Computed values

compound & symmetry & system & functional & remark & theoretical electronic band gap [eV] & expt. \\
\hline
cesium uranate (Cs$_{2}$UO$_{4}$) & I4/mmm & - & DFT-HSE06 & - & 3.70 & - \\
MgIr$_{2}$Ge$_{2}$ & Pmmn & - & DFT-r2SCAN & - & 0.00 & - \\
BaSr3Ti4O12 & Amm2 & on the lattice of BaSr3Zr4O12 & DFT-PBEsol & - & 1.82 & Ba0.25Sr0.75TiO3 (alloy, Pm-3m): band gap = 3.4 eV (film, UV-vis spectrophotometry) \\
Mn3IrRhSe8 & Cm & at 2 GPa & HSE12s & not the ground state & 0.00 & - \\
Chevrel-phase Mo$_{3}$S$_{4}$ & - & under +3% shear between [11$\bar{2}$0] and [0001] & non-SCC DFTB+LJ (tight binding) & doubtful: it relaxed to a cell whose proportions differ from the given one's by over 8% & 0.11 & unstrained Mo3S4 (Mo6PbS8 type, R-3): band gap = 0 eV (a metal, no gap) \\
ordered CdSe$_{0.5}$Te$_{0.5}$ & P$\bar{4}$m2 & uniaxial strain ε = +3% along [100] & DFT-HSE06 & - & 0.99 & - \\
Sr$_{2}$Ca$_{2}$Sn$_{3}$GeN$_{4}$ & Pm & - & HISS & - & 0.00 & - \\
Bi2Te3-type indium(III) telluride & - & [11$\bar{2}$0] axis strained by +2.25%, remaining dimensions unchanged & r2SCAN+D3(BJ) & - & 0.00 & unstrained In2Te3 (sphalerite, high-temperature, F-43m): band gap = 1.0 eV (298 K, approximate) \\
MgZnHg$_{2}$Te$_{4}$ & I$\bar{4}$2m & +2% isotropic strain within the (001) plane & DFT-HSE06 & - & 1.11 & - \\
Ca3NiMnO6 & R-3c & - & DFT-HSE06 & not the ground state & 4.06 & - \\
SnGe5Se3TeS2 & Cm & - & DFT-HSE06 & - & 0.26 & - \\
Ta2CrMo & P4/mmm & - & DFT-r2SCAN & - & 0.00 & - \\